DFT results

Within PBEsol, BaAg2P2 (No. 139) is found to have a N(E) within ~0.2 eV of E_F of 0.321 states/eV per atom.

Within LDA, Ti3Ru (No. 223) is found to have a N(E) within ~0.2 eV of E_F of 1.381 states/eV per atom.

Within PBEsol, AlSiO3 (No. 162) (uniaxial strain ∥ [1-100]: +2%, transverse dimensions constant) (remark: doubtful) is found to have an average electron effective mass of 0.46 m0.

Within r2SCAN, Pb6CdSTe6 (R3m) (+0.5% biaxial strain in the (0001) plane) is found to have an E_strain of 0.312 meV per atom and an average in-plane stress (tensile positive) of 0.329 GPa.

Within r2SCAN, MgMnTeO6 (No. 149) (remark: not the ground state) is found to have a Debye characteristic temperature from elastic data of 588.0 K.

ZrNiSi3 (No. 65) (at p = 6 GPa) was studied in HISS+SOC, where its volume per atom equals 14.2 Å3/atom.

Within HSE06, Ca2LaPt2PdGa3 (Amm2) (at 9 GPa) is found to have a N(E) within ~0.2 eV of E_F of 0.426 states/eV per atom.

Within r2SCAN+D3(BJ), CBr4 (tetrabromomethane) (No. 121) (at p = 2 GPa) is found to have an average electron effective mass of 0.98 m0.

Within HSE06+BSE, CaHfO3 (calcium hafnium oxide) (No. 148) is found to have a binding energy E_b of the lowest-energy direct exciton of 0.845 eV, an optical gap (lowest bright exciton) of 5.999 eV and an index of refraction at 589 nm (excitons included) of 2.014.

Within PBEsol, RaSrCaFeSe6 (No. 216) is found to have a N(E) within ~0.2 eV of E_F of 0.801 states/eV per atom, a DOS spin polarization near E_F of -40.41 % and a maximum local spin moment of 1.897 μ_B.

Ge2SiC (No. 160) was studied in r2SCAN, where its ΔE_f equals 0.43 eV per atom.

In2B2Sb3As (P3m1) was studied in r2SCAN+rVV10, where its ΔE_f equals 0.27 eV per atom.

MoNi7 (No. 225) ((001) in-plane biaxial strain of -1.5%) was studied in MACE-MPA-0 (machine-learned potential), where its E_strain equals 4.218 meV per atom and its average in-plane stress (tensile positive) equals -4.139 GPa.

Ti4CN (Cmmm) was studied in LAK, where its N(E) within ~0.2 eV of E_F equals 0.496 states/eV per atom.

Within r2SCAN, LaCoAl6 (P4/mmm) is found to have a density of 4.033 g/cm^3, an average nearest-neighbor distance of 2.574 angstrom, a cell parameter a of 4.205 angstrom, a c-axis length of 8.377 angstrom and an average distance from the Al site to its 5 nearest neighbors of 2.593 angstrom.

LuNi6Se8 (Fm-3m) was studied in r2SCAN, where its N(E) within ~0.4 eV of E_F equals 0.742 states/eV per atom, its G_H equals 7.32 GPa, its Hill-averaged Young's modulus equals 21.26 GPa, its C11 equals 78.62 GPa, its C12 equals 69.79 GPa and its C44 equals 10.28 GPa.

TaMo3S7Te (No. 156) was studied in r2SCAN+D3(BJ), where its cell parameter a equals 3.252 angstrom, its c-axis length equals 24.88 angstrom, its density equals 5.982 g/cm^3, its average nearest-neighbor distance equals 2.446 angstrom, its smallest first-neighbour distance of molybdenum equals 2.391 angstrom and its distance from Mo to its farthest first-shell neighbor equals 2.421 angstrom.

CrMoP8 (No. 5) was studied in r2SCAN, where its ΔE_f equals -0.32 eV per atom.

Within N12-SX, Ta3Ir4Ag (P4/mmm) is found to have a N(E) within ~0.2 eV of E_F of 0.503 states/eV per atom.

Zn4P6N12S (No. 217) (-1.5% [111] uniaxial strain) was studied in r2SCAN, where its calculated smallest direct gap equals 4.962 eV.

Within PBEsol, AlAg (No. 51) is found to have a volume per atom of 16.1 Å3/atom. Experimentally, AlAg (R-3m) has a volume of 17.18 Å³/atom (diffraction).

Within rev-vdW-DF2, HfSiC2 (No. 25) is found to have a ΔE_f of 0.39 eV per atom.

SnZn4S3Se2 (No. 44) was studied in PBEsol, where its ΔE_f equals -0.59 eV per atom.

Within AM05, Sr2AlNbO6 (Fm-3m) is found to have an average electron effective mass of 0.85 m0.